rhombohedral ordered PbS₀.₅Se₀.₅ (R3̄m, rhombohedral), point defect Sᵢ⁰, 28-atom host supercell by HSE06 => calculated largest eigenvalue gap in the neighborhood of the Fermi level 0.811 eV, calculated occupied-unoccupied gap 0.811 eV [measured: undoped PbS0.5Se0.5 (alloy, Fm-3m): band gap = 0.33 eV (300 K)]
monoclinic yttrium(III) bromide (YBr₃) (C2/m, monoclinic) by PBE+D3(BJ) => m_e* 0.97 m₀
orthorhombic Hf₂NbZr₃Zn₆ (Cmm2, orthorhombic) by SevenNet-0 (machine-learned potential) => isotropic shear modulus μ (Hill approximation) 12.61 GPa, polycrystalline Young's modulus (Hill) 35.75 GPa, maximum zone-centre vibrational frequency of the computational cell 177.3 cm⁻¹, mixing energy relative to HfZrZn₂ and NbZrZn₂ in the P4mm structure 0.410 meV atom⁻¹, ν (Hill average) 0.417, polycrystalline longitudinal sound velocity 3.262 km s⁻¹
LiSbSe₂, point defect S_Se (6-fold site) in a sheet, sublattice concentration 1/16 by PBE0@PBE => ionisation energy 4.72 eV
trigonal ordered CdS₀.₅Se₀.₅ (P3m1, trigonal), point defect V_Cd⁰ (next to 1 S and 3 Se), relative to the pure elements, supercell of 32 atoms by PBEsol => E_form 3.29 eV
AlTaO4 (Pbcn) by HSE06@PBE => calculated largest eigenvalue gap in the neighborhood of the Fermi level 5.301 eV, calculated occupied-unoccupied gap 5.301 eV
tetragonal Pd₅PtGa₂ (I4/mmm, tetragonal) by MACE-MPA-0 (machine-learned potential) => bulk modulus B_0 145 GPa
W2MoVS8 (P3m1) by PBE+D3(BJ) => density of states N(E) averaged over approximately E_F ± 0.4 eV 0.157 states/eV per atom, spin polarization near E_F -22.49 %, maximum local spin moment 0.727 μB